Computed values

half-Heusler ZrPtSn / r²SCAN / r2SCAN electronic dielectric constant: 15.49
TaBO4 (I41/a) / r²SCAN / r2SCAN electronic dielectric constant: 5.30
tetragonal NaAlGeTe₄ (I4̄) / r²SCAN / r2SCAN electronic dielectric constant: 6.66
orthorhombic Cs₂AcF₅ (Pnma) / r²SCAN / r2SCAN electronic dielectric constant: 2.27
trigonal HgZn₅O₆ (P31m) / r²SCAN / r2SCAN electronic dielectric constant: 6.30
zircon-type lutetium vanadate (I4₁/amd) / r²SCAN / r2SCAN electronic dielectric constant: 4.14
tetragonal Ag₈NbP₇N₁₆ (P4̄) / r²SCAN / r2SCAN electronic dielectric constant: 6.02
rhombohedral magnesium bichromate (R3̄m) / r²SCAN / r2SCAN electronic dielectric constant: 2.80
Ga2S3 (Cmc21) / r²SCAN / r2SCAN electronic dielectric constant: 5.61 [expt.: Ga2S3 (γ, F-43m): electronic permittivity = 5.8 (298 K, infrared reflectivity)]
orthorhombic sodium metagermanate (Cmc2₁) / r²SCAN / r2SCAN electronic dielectric constant: 2.58
monoclinic Ge₃MoTe₃O₂F₁₆ (C2) / r²SCAN / r2SCAN electronic dielectric constant: 3.12
pyrochlore Sc2Si2O7 (Fd-3m) / r²SCAN / r2SCAN electronic dielectric constant: 4.11
AlSF (P42/mmc) / r²SCAN / r2SCAN electronic dielectric constant: 4.04
triclinic Hf₁₂O₂₃ (P1) / r²SCAN / r2SCAN electronic dielectric constant: 4.18
quartz-type aluminum orthoarsenate / r²SCAN / r2SCAN electronic dielectric constant: 2.56
rhombohedral thallium(I) hexafluoroantimonate (R3̄) / r²SCAN / r2SCAN electronic dielectric constant: 2.42
monoclinic KBaBiWO₆ (P2₁/m) / r²SCAN / r2SCAN electronic dielectric constant: 4.72
Mg2SeS (Pmmn) / r²SCAN / r2SCAN electronic dielectric constant: 5.38
Li3TaO4 (I-43m) / r²SCAN / r2SCAN electronic dielectric constant: 3.51
geikielite (magnesium titanium trioxide) (R3̄) / r²SCAN / r2SCAN electronic dielectric constant: 4.38
tetragonal CaMg₉Si₁₀As₂₀ (I4̄) / r²SCAN / r2SCAN electronic dielectric constant: 8.71
γ-InSe (R3m) / r²SCAN / r2SCAN electronic dielectric constant: 6.71 [expt.: electronic permittivity = 7 (layered, along c, reflectivity)]
chalcopyrite InGaP₂ / r²SCAN / r2SCAN electronic dielectric constant: 9.60
tetragonal Ba₃PbSn₄O₁₂ (P4mm) / r²SCAN / r2SCAN electronic dielectric constant: 4.55
HgZnTe2 (I-42d) / r²SCAN / r2SCAN electronic dielectric constant: 10.35
orthorhombic Zn₂Be₂Se₃S (Pmn2₁) / r²SCAN / r2SCAN electronic dielectric constant: 5.78
LiCa3YMg3SeS7 (Cm) / r²SCAN / r2SCAN electronic dielectric constant: 5.01
PbGaF7 (P21/c) / r²SCAN / r2SCAN electronic dielectric constant: 2.84
monoclinic LiCa₂YMg₂S₆ (C2/m) / r²SCAN / r2SCAN electronic dielectric constant: 5.06
trigonal Li₂PbZn₃O₆ (P31m) / r²SCAN / r2SCAN electronic dielectric constant: 4.66
Cs2Cd2O3 (C2/m) / r²SCAN / r2SCAN electronic dielectric constant: 4.01
triclinic YSiTe₃ (P1̄) / r²SCAN / r2SCAN electronic dielectric constant: 7.40